Calculated properties

According to DFT-r2SCAN, a (110) thin film of Cs$_{2}$NaTiBr$_{6}$ (≈8 Å thick, Br → Cl substitution at the outermost Br sites) has a maximum site-projected spin moment of 0.863 μ_B. At the DFT-r2SCAN level, a (001) thin film of PaCl$_{4}$ (≈8 Å thick, Cl → I substitution at the outermost Cl sites) shows a maximum site-projected spin moment of 1.012 μ_B. At the DFT-PBEsol level, LiCrCoIO$_{6}$ [R3] (remark: doubtful) shows a maximum site-projected spin moment of 2.549 μ_B. According to PBEsol+SOC, SrB$_{2}$MnO$_{6}$ [R$\bar{3}$] has a maximum site-projected spin moment of 2.741 μ_B and a magnitude of the largest atomic orbital magnetic moment of 0.021 μ_B. According to M06-SX, C substituting for O (6-fold site) in Ba3SrTa2O9 [P-3m1] (11.1% C) (remark: doubtful: differences from other cells or methods may come from unequal k-meshes, smearings or other settings) has a maximum site-projected spin moment of 0.754 μ_B. At the r2SCAN+rVV10 level, the (11$\bar{2}$0) surface plane of PdNiF$_{6}$ [R$\bar{3}$] (7.4-Å-thick slab) shows a maximum site-projected spin moment of 1.699 μ_B. At the DFT-HSE06 level, the (100) surface of LaCo2AsN [Cmcm] (5.6 Å film) shows a maximum site-projected spin moment of 2.071 μ_B. According to DFT-r2SCAN, Re substituting for Y in Y$_{2}$BiO$_{2}$ [I4/mmm] (1/10 substitution) (remark: doubtful) has a maximum site-projected spin moment of 0.735 μ_B. At the PBEsol+SOC level, the (110) surface plane of CoPtNi$_{2}$Al$_{4}$ [P4mm] (4.1-Å-thick slab) shows a maximum site-projected spin moment of 1.242 μ_B and a magnitude of the largest atomic orbital magnetic moment of 0.115 μ_B. Experimentally, FeVO4 (P-1) has an ordered moment of 4.51 μB (for Fe, the largest of three sites, along the ellipse's major axis, at 2 K, by neutron diffraction). According to DFT-PBEsol, wolframite-type FeVO$_{4}$ (remark: not the ground state; doubtful: the moment doesn't fit the electron count, so bands are partly filled on this k-mesh) has a maximum site-projected spin moment of 3.612 μ_B. According to HSE06+D3(BJ), Si substituting for N in VNCl4 [P-1] (1 in 6) (remark: doubtful: differences from other cells or methods may come from unequal k-meshes, smearings or other settings) has a maximum site-projected spin moment of 1.909 μ_B. Measurements on BaCoO3 (P63/mmc) find an ordered moment of 0.53 μB (for Co, by neutron diffraction, on a powder). According to HISS, BaCoO$_{3}$ [Cmcm] has a maximum site-projected spin moment of 2.177 μ_B. At the DFT (LDA) level, MnSe [Amm2] shows a maximum site-projected spin moment of 4.395 μ_B. According to DFT-PBEsol, Be$_{3}$Cd$_{12}$AsSe$_{14}$ [I$\bar{4}$] (remark: doubtful: the moment doesn't fit the electron count, so bands are partly filled on this k-mesh) has a maximum site-projected spin moment of 0.173 μ_B. According to DFT-r2SCAN, a (100) thin film of HfWTi$_{2}$O$_{8}$ (t$_{film}$ ≈ 10 Å, surface ∥ parent {100}_tet, S replacing the outermost O) has a maximum site-projected spin moment of 0.748 μ_B. According to DFT-PBEsol, the (110) surface plane of double perovskite Ba$_{2}$HoNbO$_{6}$ (5.9-Å-thick slab) has a maximum site-projected spin moment of 3.777 μ_B.